Ca$_3$AlGa$_2$Si$_2$NbO$_{14}$ (C2, monoclinic), +0.5% uniaxial deformation along [100] by HSE06 => calculated E$_g$ (direct) 5.518 eV
SrB2C2 (I4/mcm), on the lattice of CaB2C2 by PBEsol+D3(BJ) (remark: doubtful: the gap is so narrow that the bands may be crossed or inverted) => calculated E$_g$ (direct) 0.631 eV
scandium yttrium oxide (ScYO$_4$) (Cm, monoclinic) by HSE06 => calculated E$_g$ (direct) 5.619 eV
Al2Se5 (I4/m), +2% uniaxial strain along [100] by GW (G0W0 from HSE06) => calculated E$_g$ (direct) 2.929 eV
NaAgCaSnS4 (I-4) by DD-r2SCANH+SOC => calculated E$_g$ (direct) 3.435 eV
CsRbLi4BiSb (Pmm2) by vdW-DF2 => calculated E$_g$ (direct) 0.375 eV
PbMg$_3$Se$_2$Te$_2$ (Amm2, orthorhombic) by GW (G0W0 from HSE06) => calculated E$_g$ (direct) 3.351 eV
YSbV$_2$O$_8$ (I-4m2, tetragonal) by HSE06 => calculated E$_g$ (direct) 3.728 eV, harmonic average of the effective mass of holes over crystal directions 1.560 m_0
magnesium cadmium zinc oxide (Mg$_5$CdZn$_2$O$_8$) (P4/mmm, tetragonal), at 5 gigapascals by LMBJ => calculated E$_g$ (direct) 5.066 eV
scheelite-type LuVO4 (I41/a), +2.4% biaxial strain in the (110) plane by MS2 => calculated E$_g$ (direct) 2.737 eV [experiment: unstrained LuVO4 (I41/amd): band gap = 3.87 eV (luminescence excitation spectra)]
cadmium mercury zinc sulfide (Cd$_2$HgZn$_3$S$_6$) (P3m1, trigonal), +2% equibiaxial strain in (10-10) by HSE06 => calculated E$_g$ (direct) 1.701 eV
Hf$_2$GeSiO$_8$ (Cmm2, orthorhombic) by DD-r2SCANH => calculated E$_g$ (direct) 5.573 eV
MgSc$_2$GeO$_6$ (R-3, rhombohedral), at the lattice parameters of MgY$_2$GeO$_6$ by ωB97X => calculated E$_g$ (direct) 11.38 eV
NaAlSe2 (C2) by HSE06 => calculated E$_g$ (direct) 3.778 eV
Be$_2$Zn$_3$Se$_4$Te (R3m, rhombohedral), -3% equibiaxial strain in (11-20) by HSE06 => calculated E$_g$ (direct) 2.561 eV, strain energy per atom 16.71 meV/atom, average in-plane stress (σ$_{xx}$ + σ$_{yy}$)/2 (tensile > 0) -4.177 GPa
beryllium zinc sulfide (BeZn$_3$S$_4$) (R3m, rhombohedral), +2.4% uniaxial deformation along [1-100] by r²SCAN => calculated E$_g$ (direct) 3.062 eV